DFT results

At the PBE level, Mn6Pt5Cu [Pmmm] shows a mean atomic volume of 14.8 Å³ per atom.
According to PET-OMAD-S (machine-learned potential), LaAgO$_{2}$ [R$\bar{3}$m] (+2% uniaxial strain along [0001]) has a mean atomic volume of 19.1 Å³ per atom.
Measurements on unstrained MoN (P63mc) find a volume of 10.01 Å³/atom (diffraction). At the PBE level, WC-type MoN [P$\bar{6}$m2] (+1% uniaxial strain along [1-100]) shows a mean atomic volume of 10.2 Å³ per atom.
In experiments on FeBr2 (P-3m1), the volume is 25.63 Å³/atom (293 K, diffraction). At the vdW-DF-C09 level, FeBr$_{2}$ [P4$_{2}$/mnm] (remark: not the ground state) shows a mean atomic volume of 23.1 Å³ per atom.
According to LDA, In$_{4}$NAsSb$_{2}$ [R3m] has a mean atomic volume of 27.0 Å³ per atom.
At the PBE level, KHgCl$_{3}$ [Pm$\bar{3}$m] shows a mean atomic volume of 30.4 Å³ per atom.
According to GFN1-xTB (tight binding), trigonal ZrMo2ReS8 [P3m1, no. 156] (+2.4% biaxial strain parallel to (0001)) (remark: doubtful: it relaxed to a cell whose proportions differ from the given one's by over 8%) has a mean atomic volume of 19.2 Å³ per atom.
In experiments on ScS (Fm-3m), the volume is 17.23 Å³/atom (diffraction). According to SCAN, rock-salt ScS [Fm$\bar{3}$m] has a mean atomic volume of 17.7 Å³ per atom.
According to PET-OMat-S (machine-learned potential), HfSiC$_{2}$ [R3m] (+2.25% biaxial strain in the (0001) plane) has a mean atomic volume of 13.8 Å³ per atom.
At the PBEsol level, Sc$_{3}$BiO$_{6}$ [R3] (+1% uniaxial strain along [0001]) shows a mean atomic volume of 12.6 Å³ per atom.
At the PBE level, SrHF [F$\bar{4}$3m] shows a mean atomic volume of 16.9 Å³ per atom.
According to r²SCAN, AlY6Li [P-6m2] has a mean atomic volume of 28.5 Å³ per atom.
At the SevenNet-0 (machine-learned potential) level, PtNi$_{2}$Si$_{6}$ [P$\bar{3}$m1] shows a mean atomic volume of 14.2 Å³ per atom.
According to GFN1-xTB (tight binding), Ge$_{2}$C [P3m1] has a mean atomic volume of 16.3 Å³ per atom.
According to PBEsol, Zn$_{2}$AsI [R3m] (+2% biaxial strain in the (0001) plane) has a mean atomic volume of 27.5 Å³ per atom.
At the PET-MAD-S 1.6 (machine-learned potential) level, PbZnF4 [Cmc21] shows a mean atomic volume of 14.0 Å³ per atom.
Experiment gives Al2O3 (R-3c) at ambient pressure a volume of 8.50 Å³/atom (diffraction). According to PBE, α-Al$_{2}$O$_{3}$ [R$\bar{3}$c] (at 10 GPa) has a mean atomic volume of 8.4 Å³ per atom.
At the PET-MAD-S 1.6 (machine-learned potential) level, TaNbN2 [P4/mmm] shows a mean atomic volume of 10.7 Å³ per atom.
According to PBE, VTaC$_{2}$ [R$\bar{3}$m] has a mean atomic volume of 10.2 Å³ per atom.
As measured, unstrained Na3BN2 (P21/c) has a volume of 13.87 Å³/atom (diffraction). According to r²SCAN, Na$_{3}$BN$_{2}$ [P2$_{1}$/c] (+1.6% biaxial strain in the (100) plane) has a mean atomic volume of 13.8 Å³ per atom.
According to r²SCAN, W$_{4}$GeSi$_{7}$ [Amm2] has a mean atomic volume of 13.6 Å³ per atom.
At the PBEsol level, Na$_{3}$GaF$_{6}$ [Fm$\bar{3}$m] shows a mean atomic volume of 13.5 Å³ per atom.
At the PBEsol level, Ge15Si [Pm] (-4.5% uniaxial strain along [010]) shows a mean atomic volume of 22.2 Å³ per atom.
Experiment gives unstrained TiO2 (Pbca) a volume of 10.72 Å³/atom (diffraction). At the GFN1-xTB (tight binding) level, brookite (TiO$_{2}$) (+1.5% biaxial strain in the (100) plane) shows a mean atomic volume of 9.8 Å³ per atom.